HfCdMg2 (P4/mmm), on the lattice of TiCdMg2
functional: BEEF-vdW
elastic constant C13: 69.17 GPa
elastic constant C33: 97.31 GPa
elastic constant C44: 62.44 GPa
Poisson's ratio (Hill average): 0.340

tetragonal chromium phosphide (CrP) (I41md, #109), at the lattice parameters of VP
functional: WC
net moment: 0.29 μB per atom

InAlNSb (P3m1)
functional: LDA
energy of formation: -0.09 eV per atom

hcp Cu (P63/mmc)
functional: LDA (VWN)
density of states within about 0.2 eV of the Fermi level: 0.324 states/eV per atom
mean Fermi velocity: 9.965 10⁵ m/s

La9Ni2Sn3 (P-3m1)
functional: PET-OMat-S (machine-learned potential)
elastic constant C44: 16.53 GPa
Poisson's ratio (Hill average): 0.304
longitudinal speed of sound in a polycrystal: 3.049 km/s
transverse speed of sound in a polycrystal: 1.618 km/s
elastic Debye temperature: 170.8 K

triclinic SnHgCd2Te4 (P1, #1)
functional: HSE
volume: 34.2 Å³ per atom

hexagonal nickel nitride (Ni3N) (P6322, #182), -2% uniaxial strain parallel to [11-20]
functional: PBEsol+DMFT
largest lasting moment of a d shell in the paramagnet: 0.095 μB
largest instantaneous moment of a d shell: 1.073 μB
mass enhancement of the quasiparticles: 1.540

rhombohedral AgCo (R-3m, #166)
functional: EAM (force field)
volume: 14.3 Å³ per atom

tetragonal Ga2Pt2La (P4/nmm, #129)
functional: LDA
density of states within about 0.2 eV of the Fermi level: 0.748 states/eV per atom

monoclinic TaZr2C2 (C2/c, #15)
functional: r²SCAN+D3(BJ)-ATM
volume: 14.7 Å³ per atom

Nb5MoCo4 (P4/mmm), -0.5% biaxial strain in the (001) plane
functional: r²SCAN
strain normal to the (001) plane: 0.472 %

hexagonal molybdenum phosphide (MoP) (P63/mmc, #194), under biaxial strain of +2% in the (0001) plane, other dimensions fixed
functional: GGA-PBEsol
remark: without LO-TO splitting
top optical phonon: 439 cm⁻¹
experiment: unstrained MoP (P-6m2): highest zone-centre phonon 409 cm⁻¹ (single crystal, Raman at room temperature)

trigonal BiCaCsBr6 (P-31c, #163)
functional: r²SCAN
energy of formation: -1.75 eV per atom

monoclinic AlIn6AsP2Sb4 (Cm, #8)
functional: r²SCAN
energy of formation: -0.28 eV per atom

monoclinic Mn2Ti7 (C2/m, #12), under biaxial strain of +1.6% in the (001) plane, other dimensions fixed
functional: OFR2
density of states within about 0.2 eV of the Fermi level: 0.983 states/eV per atom
energy relative to the unstrained cell: 7.604 meV/atom
mean in-plane stress, positive in tension: 5.046 GPa

tetragonal InScY2As4 (I-4m2, #119)
functional: r²SCAN
volume: 23.6 Å³ per atom

cubic silane (SiH4) (I-43m, #217)
functional: optB88-vdW
energy of formation: -0.06 eV per atom

orthorhombic CdCa (Pnma, #62)
functional: LDA
elastic Debye temperature: 195.2 K

tetragonal Ni2UB2C (I4/mmm, #139), +2.25% uniaxial strain parallel to [110]
functional: PBEsol+SOC
density of states within about 0.4 eV of the Fermi level: 1.061 states/eV per atom
largest spin moment on one atom: 0.723 μB
largest orbital moment on one atom, in size: 0.701 μB

monoclinic AlIn5P6 (Pm, #6), (010) in-plane biaxial strain of +2.25%
functional: r²SCAN
computed smallest direct gap: 1.006 eV

tetragonal BiTi2Zr2Sb (I4mm, #107)
functional: GGA-PBEsol
bulk modulus: 120 GPa

orthorhombic WNbC2 (Pmm2, #25)
functional: GGA-PBEsol
volume: 10.8 Å³ per atom

tetragonal Bi2Ba5OSe (P4/mmm, #123)
functional: GGA-PBEsol
elastic constant C33: 66.60 GPa
elastic constant C44: 16.15 GPa
Poisson's ratio (Hill average): 0.262
longitudinal speed of sound in a polycrystal: 3.232 km/s
transverse speed of sound in a polycrystal: 1.836 km/s
elastic Debye temperature: 183.1 K

tetragonal IrPrSi (P4/nmm, #129)
functional: GGA-PBEsol
energy of formation: -0.94 eV per atom

monoclinic ZrHf2Ca2O8 (C2/m, #12)
functional: GGA-PBEsol
energy of formation: -3.47 eV per atom

triclinic C22H24S2 (P-1, #2), at a pressure of 2 GPa
functional: PET-OMAD-S+D3(BJ) (machine-learned potential)
volume: 7.8 Å³ per atom
experiment: C22H24S2 (P-1) at ambient pressure: volume 9.79 Å³/atom (300 K, diffraction)

weberite-type NbLa3O7 (Pnma, #62)
functional: LDA
computed smallest direct gap: 3.043 eV

TaMoCo (I4mm)
functional: HSE
density of states within about 0.2 eV of the Fermi level: 0.466 states/eV per atom
spin polarisation near the Fermi level: 26.99 %
largest spin moment on one atom: 2.046 μB

tetragonal Zn3Ti2Zr (P4/mmm, #123)
functional: HSE
computed band gap: 0.00 eV

L10 IrTi
functional: TPSS
density of states within about 0.2 eV of the Fermi level: 0.994 states/eV per atom
mean Fermi velocity: 4.227 10⁵ m/s

monoclinic CuAsSe4 (C2/m, #12)
functional: PBEsol+DMFT
largest lasting moment of a d shell in the paramagnet: 0.012 μB
largest instantaneous moment of a d shell: 0.473 μB
mass enhancement of the quasiparticles: 1.004

stannite ZnCu2SiTe4
functional: HSE
volume: 26.8 Å³ per atom